At the DFT-r2SCAN level, B₄As₃Sb [Cm] shows an a of 11.50 Å, a lattice constant b of 3.469 Å, a cell length c of 6.019 Å and a cell angle beta (conventional cell) of 99.98 degrees.
According to DFT-PBEsol, lithium calcium orthosilicate (Li₂CaSiO₄) [I4̄2m] has an a of 5.024 Å, a cell length c of 6.441 Å, a mass density of 2.983 g/cm³, a mean distance to the closest neighbouring atom of 1.814 Å and a shortest nearest-neighbor distance of 1.648 Å. Experimentally, it has a = 5.047, c = 6.486 Å (diffraction).
According to DFT-PBEsol, copper diphosphide (CuP₂) [P2₁/c] has an a of 5.740 Å, a lattice constant b of 4.763 Å and a cell length c of 7.426 Å. Experiment gives CuP2 (P21/c) a = 5.8, b = 4.806, c = 7.526 Å (X-ray diffraction, on the paper's own axes).
According to DFT-PBEsol, MgCdZn4O6 [P3m1] has an a of 3.261 Å and a cell length c of 16.21 Å.
According to DFT-r2SCAN, Sn substituting for Ga (site 1 of 3) in Ga3AlSb4 [R3m] (1 in 12) has an a of 4.388 Å, a cell length c of 42.75 Å, an average distance from the dopant site to its 4 nearest neighbors of 2.836 Å and a relative change in mean atomic volume of 2.329 %.
At the DFT-PBEsol level, Sr substituting for Ba (site 3 of 3) in Ba4Ta2O9 [P63/m] (1 in 8) shows an a of 6.064 Å, a cell length c of 15.92 Å, an average distance from the dopant site to its 6 nearest neighbors of 2.419 Å and a relative change in mean atomic volume of -3.509 %.
According to DFT-r2SCAN, GaAl₃Sb₄ [Pm] has an a of 7.171 Å, a lattice constant b of 4.353 Å, a cell length c of 7.530 Å, a mass density of 4.505 g/cm³, a mean distance to the closest neighbouring atom of 2.667 Å and a cell angle beta (conventional cell) of 90.01 degrees.
According to DFT-PBEsol, SrCaF₄ [R3̄m] has an a of 3.960 Å, a cell length c of 19.31 Å, a mass density of 3.869 g/cm³, a mean distance to the closest neighbouring atom of 2.374 Å and an avg. distance from Sr to its 8 NNs of 2.462 Å.
At the DFT-PBE level, platinum (Pt) shows an a of 3.967 Å. Experiment gives it a = 3.92 Å (cubic).
According to DFT-r2SCAN, La replacing Zr in Ba₂ZrSnO₆ [P4/mmm] (1 of 4 replaced) has an a of 5.958 Å, a cell length c of 4.240 Å, an average distance from the dopant site to its 6 nearest neighbors of 2.272 Å and a relative change in mean atomic volume of 3.809 %.
According to DFT-r2SCAN, Cl replacing O (site 1 of 2) in CaPbMo₂O₈ [I4̄] (Cl doping level: 6.25%) has an a of 5.436 Å, a cell length c of 11.95 Å, a mean nearest-neighbor distance d_NN of the dopant site of 2.407 Å and a relative change in mean atomic volume of 5.072 %.
According to DFT-PBE, Mg replacing In in CuPt-ordered InAlP₂ [R3m] (1 of 7 replaced) has an a of 4.021 Å, a cell length c of 20.03 Å, an average distance from the dopant site to its 4 nearest neighbors of 2.504 Å and a relative change in mean atomic volume of -0.722 %.
According to DFT-PBEsol, InAl₃N₄ [Cm] has an a of 11.78 Å, a lattice constant b of 3.206 Å, a cell length c of 5.574 Å, a mass density of 4.493 g/cm³, a mean distance to the closest neighbouring atom of 1.920 Å and a cell angle beta (conventional cell) of 117.8 degrees.
At the PBE+D3(BJ) level, As substituting for S in 2H-MoS2 [P63/mmc] (1 in 16) shows an a of 3.164 Å, a cell length c of 11.91 Å, an average distance from the dopant site to its 3 nearest neighbors of 2.526 Å and a relative change in mean atomic volume of -0.435 %.
According to rev-vdW-DF2, In replacing Ge (site 3 of 4) in Ge₄STe₃ [Pm] (doped with 25% In, biaxially strained by +4.5% in the (010) plane ({11-20} in parent hexagonal indices)) has an a of 4.498 Å, a lattice constant b of 4.057 Å, a cell length c of 12.44 Å, a mean nearest-neighbor distance d_NN of the dopant site of 2.726 Å and a relative change in mean atomic volume of 0.412 %.
According to DFT-PBEsol, W3MoO12 [P4] has an a of 5.224 Å and a cell length c of 7.922 Å.
According to DFT-PBEsol, CaMn₂Ge₂ [I4/mmm] has an a of 3.941 Å, a cell length c of 10.80 Å, a mass density of 5.841 g/cm³, a mean distance to the closest neighbouring atom of 2.536 Å and a shortest nearest-neighbor distance of 2.398 Å. As measured, it has a = 4.153, c = 10.864 Å (270 K, neutron powder diffraction).
At the DFT-r2SCAN level, Si₅C₄Ge [I4̄m2] shows an a of 3.185 Å and a cell length c of 23.52 Å.
According to rev-vdW-DF2, PtPdSe₂S₂ [Pc] has an a of 5.739 Å, a lattice constant b of 7.800 Å, a cell length c of 5.628 Å, a mass density of 6.902 g/cm³, a mean distance to the closest neighbouring atom of 2.308 Å and a cell angle beta (conventional cell) of 90.08 degrees.
At the DFT-r2SCAN level, magnesium metavanadate (MgV₂O₆) [C2/m] shows an a of 9.741 Å, a lattice constant b of 3.447 Å and a cell length c of 7.014 Å. When MgV2O6 (C2/m) is measured, a = 9.279, b = 3.502, c = 6.731 Å (powder, X-ray diffraction, on the paper's own axes).
At the DFT-PBEsol level, RuCoAl₄ [R3̄m] shows an a of 4.036 Å, a cell length c of 19.83 Å, a mass density of 4.771 g/cm³, a mean distance to the closest neighbouring atom of 2.438 Å and a shortest nearest-neighbor distance of 2.409 Å.
According to DFT-PBE, a 2D form of NbWS₃Se has an a of 3.312 Å, a lattice constant b of 5.739 Å and a distance between the outermost atomic planes of 3.274 Å.
At the DFT-PBEsol level, Mg3PdCu8 [P-4m2] shows an a of 4.829 Å and a cell length c of 6.937 Å.
At the DFT-PBE level, O replacing N (site 1 of 4) in alpha-trisilicon tetranitride (1 of 16 replaced) shows an a of 7.878 Å, a cell length c of 5.715 Å, an average distance from the dopant site to its 3 nearest neighbors of 1.913 Å and a relative change in mean atomic volume of 2.107 %.
At the DFT-PBE level, Cr on a lattice site in molybdenum (Mo) (1 of 32 replaced) shows an a of 3.153 Å, an average distance from the dopant site to its 8 nearest neighbors of 2.707 Å and a relative change in mean atomic volume of -0.739 %.
According to DFT-PBEsol, Hf3Zr2CN4 [Cm] has an a of 10.65 Å, a lattice constant b of 3.209 Å and a cell length c of 7.874 Å.
At the DFT-r2SCAN level, YSc₂InN₄ [R3̄m] shows an a of 3.299 Å and a cell length c of 31.97 Å.
At the DFT-r2SCAN level, As replacing S (next to 6 Sn) in Pb₂Sn₂S₃Se [R3m] (1 of 12 replaced) shows an a of 4.186 Å, a cell length c of 41.40 Å, an average distance from the dopant site to its 6 nearest neighbors of 2.892 Å and a relative change in mean atomic volume of -1.280 %.
According to DFT-r2SCAN, Si substituting for C (site 4 of 4) in Ta6NbC7 [R-3m] (4.76% Si) has an a of 3.185 Å, a cell length c of 54.63 Å, an average distance from the dopant site to its 6 nearest neighbors of 2.442 Å and a relative change in mean atomic volume of 2.415 %.
According to DFT-PBE, Hf substituting for Ta (8-fold site) in Ta3Ru5B2 [P4/mbm] (1 in 12) has an a of 9.440 Å, a cell length c of 3.025 Å, an average distance from the dopant site to its 8 nearest neighbors of 2.671 Å and a relative change in mean atomic volume of 0.390 %.
At the DFT-PBEsol level, B replacing C in Hf₂CH [R3̄m] (1 of 7 replaced) shows an a of 3.293 Å, a cell length c of 15.40 Å, an average distance from the dopant site to its 6 nearest neighbors of 2.288 Å and a relative change in mean atomic volume of 1.062 %.
According to DFT-PBE, rhombohedral Bi [R-3m] has an a of 4.582 Å, a cell length c of 12.11 Å, a mass density of 9.455 g/cm³, a mean distance to the closest neighbouring atom of 3.105 Å and a shortest nearest-neighbor distance of 3.105 Å. In experiments on it, a = 4.546 Å (rhombohedral) and the density is 9.8 g/cm³ (native bismuth).